Computed values

| Compound | Symmetry | Case | Method | Remark | Result | experiment |
|---|---|---|---|---|---|---|
| La2ScInN | P4/mmm | - | PET-OMat-S (machine-learned potential) | - | volume 24 Å³/atom | - |
| YZnAsS | R-3m, no. 166 | - | HSE06+D3(BJ) | - | calculated minimum direct energy gap 1.070 eV; hole conductivity effective mass (directional harmonic mean) 0.386 m₀; Voigt–Reuss–Hill shear modulus 32.28 GPa; E_Hill 85.02 GPa; elastic tensor component C11 120.4 GPa; elastic tensor component C12 63.52 GPa | - |
| La4O | Pm-3m | -1.6% biaxial strain in the (110) plane | r2SCAN+D4 | - | volume 27 Å³/atom | - |
| Mg2Cd2SeS3 | P1, no. 1 | - | PBEsol | - | calculated energy gap 1.6 eV | - |
| Ba2CuO2F | R-3m, no. 166 | - | LDA+U | - | lowest zone-center optical phonon frequency (negative if imaginary) 51.37 cm⁻¹ | - |
| MgBe3O4 | P6_3mc, no. 186 | - | CAM-B3LYP | - | calculated energy gap 11.1 eV | - |
| Mo3WO12 | Cm, no. 8 | under biaxial strain of -2.4% in the (001) plane | PET-MAD-S 1.6 (machine-learned potential) | - | volume 14 Å³/atom | - |
| LiHg2AlSe4 | I-4, no. 82 | under biaxial strain of +3% in the (110) plane, other dimensions fixed | HSE06 | - | calculated minimum direct energy gap 1.574 eV | - |
| Al6P5As | P-4m2, no. 115 | - | GFN1-xTB (tight binding) | - | volume 21 Å³/atom | - |
| Ta2ZrTiSi2 | C2/m, no. 12 | - | r2SCAN+rVV10 | - | DOS within ~0.4 eV of EF 0.580 states/eV per atom; mixing energy relative to TaTiSi and TaZrSi in the I4/mmm structure 3.742 meV/atom | - |
| TaNb3AsN3 | Pmm2, no. 25 | - | PBEsol | - | calculated energy gap 0.0 eV | - |
| 3R-cuprous aluminate | - | uniaxial strain ε = -0.8% along [11-20] | PBEsol | without LO-TO splitting | highest optical phonon frequency at Γ 754 cm⁻¹ | unstrained CuAlO2 (rhombohedral delafossite, R-3m): highest zone-centre phonon = 767.2 cm⁻¹ (Raman spectroscopy) |
| NaLiZrF6 | P312, no. 149 | - | PET-MAD-S 1.6 (machine-learned potential) | - | Voigt–Reuss–Hill shear modulus 19.17 GPa; E_Hill 48.73 GPa; elastic tensor component C11 71.31 GPa; elastic tensor component C12 30.43 GPa; elastic tensor component C13 22.26 GPa; elastic tensor component C33 41.56 GPa | - |
| W2TiC2Si | Cm, no. 8 | - | SevenNet-l3i5 (machine-learned potential) | doubtful: it relaxed to a cell whose proportions differ from the given one's by over 8% | E_form -0.1 eV atom⁻¹ | - |
| BaCaBiF | P4/nmm, no. 129 | - | PBEsol | without LO-TO splitting | highest optical phonon frequency at Γ 217 cm⁻¹ | - |
| GaAl4N5 | I4/m, no. 87 | +1.5% [001] uniaxial strain, lateral dimensions fixed | HSE06 | - | calculated energy gap 4.6 eV | - |
| NbAgRu | P6_3/mmc, no. 194 | using the NbCuAg cell parameters | PBEsol | without LO-TO splitting | highest optical phonon frequency at Γ 283 cm⁻¹ | - |
| Sr2PtPd3 | R-3m, no. 166 | under biaxial strain of -1.6% in the (10-10) plane | PBEsol | - | volume 19 Å³/atom | - |
| orthorhombic osmium diboride | Pmmn, no. 59 | at a pressure of 1.5 GPa | r2SCAN | - | ρ(300 K) 25 μΩ cm | OsB2 (orthorhombic, Pmmn) at ambient pressure: resistivity = 36 μΩ cm (ceramic, 300 K, four-probe ac resistivity) |
| Pb4Cd2Se5Te | P-3m1, no. 164 | - | r2SCAN | - | E_form -0.6 eV atom⁻¹ | - |
| HgCd3S2Te2 | P3m1, no. 156 | - | Stillinger-Weber (force field) | without LO-TO splitting | highest optical phonon frequency at Γ 349 cm⁻¹ | - |
| BaMgAu2Zn | F222, no. 22 | - | HSE06 | - | calculated energy gap 0.0 eV | - |
| Nb6CN2 | P-31m | - | MS-PBEl | - | volume 14 Å³/atom | - |
| Li2HfCl6 (lithium hafnium chloride) | P-31m, no. 162 | - | HSE06+D3 | - | calculated energy gap 5.6 eV | - |
| Pb2Cd2S3Te | Pm, no. 6 | - | HSE06 | - | E_form -0.5 eV atom⁻¹ | - |
| Hf2ZrRh | P4/mmm, no. 123 | - | r2SCAN | - | e-ph resistivity at room temperature (I ∥ ab) 44.84 μΩ cm; phonon-limited resistivity along the c axis at room temperature 55.32 μΩ cm; average distance an electron travels between collisions at room temperature 2.725 nm | - |
| Cu3Au-type PtNi3 | - | under biaxial strain of +2% in the (110) plane | r2SCAN | - | net spin moment 0.7 μ_B/atom | unstrained PtNi3 (Cu3Au type (L1_2), ordered, Pm-3m): saturation moment per atom = 0.38 μB (annealed, ordered; extrapolated to 0 K) |
| KNaTeBr6 | P312, no. 149 | uniaxial strain ε = -0.5% along [11-20] | B3PW91 | - | calculated minimum direct energy gap 3.727 eV | - |
| Pb3Si4Ge | Pm | - | HSE06 | - | calculated energy gap 0.0 eV | - |
| Sr2Zn2BiSbF2 | P4mm, no. 99 | - | PET-MAD-S 1.6 (machine-learned potential) | doubtful: the cell is unstable against strain in DFT | elastic tensor component C44 25.44 GPa; VRH Poisson's ratio 0.282; vL (polycrystal) 3.594 km s⁻¹; transverse sound velocity vt of the polycrystalline aggregate 1.980 km s⁻¹; Debye temperature from elastic wave velocities 233.3 K | - |
| BaZnGe | P63/mmc | - | r2SCAN | - | volume 28 Å³/atom | volume = 27.68 Å³/atom (diffraction) |
| HfZrN2Se | C2/m, no. 12 | - | SOGGA11 | - | volume 15 Å³/atom | - |